DFT results

[MACE-MPA-0 (machine-learned potential)] CuFe2Ta3 [No. 123] (remark: without LO-TO splitting): top optical phonon = 184 cm-1
[DFT (LDA)] Ge3S3Sc2Te3 [No. 160] (remark: doubtful: it includes the strain energy of another functional's geometry): energy of formation = -0.75 eV/atom
[MS1] GaSn2Zr [No. 139] (remark: doubtful: it includes the strain energy of another functional's geometry): energy of formation = -0.32 eV/atom
[DFT-r2SCAN] BaGePd3 [No. 107]: density = 8.502 g/cm³, mean distance to the nearest neighbour = 2.614 Å, lattice constant a = 4.351 Å, lattice constant c = 10.92 Å, mean distance from the Pd site to its first shell of neighbours = 2.695 Å
[MACE-MPA-0 (machine-learned potential)] Sc4Pt3Zn [P4/mmm]: lowest optical phonon at the zone centre (negative if imaginary) = 52.61 cm⁻¹
[AM05] LuMg3N3O3Ti2 [No. 12] (remark: doubtful: it includes the strain energy of another functional's geometry): energy of formation = -2.17 eV/atom
[DFT-r2SCAN] RbLiMoO4 [P31c], -0.5% biaxial strain in the (0001) plane (remark: doubtful): mean electron mass = 4.29 m_e
[DFT-HSE06] Ta5TiGa2C2 [Amm2]: theoretical band gap = 0.00 eV
[DFT-PBEsol] CuGaPt2 [No. 123]: energy of formation = -0.49 eV/atom
[DFT-r2SCAN] thoreaulite (O6SnTa2), +2% uniaxial strain along [010]: theoretical smallest direct gap = 2.494 eV
[CHGNet 0.3.0 (machine-learned potential)] ordered LaZnAl0.75In0.25 [No. 6], -2.25% uniaxial strain along [100]: energy relative to the unstrained cell = 0.720 meV/atom, uniaxial stress, positive in tension = -0.421 GPa
[DFT-r2SCAN] In3Pt2 [No. 164], -4.5% uniaxial strain along [0001]: density of states within about 0.2 eV of the Fermi level = 0.210 states/eV per atom, uniaxial stress, positive in tension = -8.501 GPa
[DFT-HSE06] Cr3Ge [No. 225], +1% biaxial strain in the (111) plane, other dimensions held: theoretical band gap = 0.00 eV; vs lab value: unstrained Cr3Ge (A15, Pm-3n): band gap 0 eV (a metal, no gap)
[MACE-MPA-0+D3(BJ) (machine-learned potential)] BiCsInK [No. 160], at 0.5 GPa: volume = 42.2 Å³/atom
[TASK] Br6KV [No. 216] (remark: doubtful): mean electron mass = 2.25 m_e
[DFT-PBEsol] InSe2 [No. 1] (remark: doubtful: this method may have relaxed the cell to another structure than the given one): shear modulus (Hill average) = 13.82 GPa, Young's modulus (Hill average) = 35.28 GPa
[DFT-HSE06] tetragonal NbO4Y, at 8 GPa: volume = 11.7 Å³/atom; vs lab value: NbO4Y (C2/c) at ambient pressure: volume 12.22 Å³/atom (diffraction)
[vdW-DF-C09] ordered TiS1.25Te0.75 [No. 6] (remark: doubtful: it includes the strain energy of another functional's geometry): energy of formation = -1.27 eV/atom
[DFT-r2SCAN] ordered Sr2Cu2Te0.5S0.5Se2 [No. 2]: energy of formation = -1.29 eV/atom
[DFT-r2SCAN] CuHfLiS4Zn [No. 16], +2% uniaxial strain along [010]: mean electron mass = 0.53 m_e
[DFT-r2SCAN] Au3In [No. 139]: energy of formation = -0.14 eV/atom
[rSCAN] C2H4FNS [No. 2], at 1 GPa: theoretical band gap = 2.97 eV
[CHGNet 0.3.0 (machine-learned potential)] AlCrLa2O6 [No. 123] (remark: not the ground state): volume = 11.6 Å³/atom
[PET-OMat-S (machine-learned potential)] YAl5As5Se [P1]: bulk modulus = 74 GPa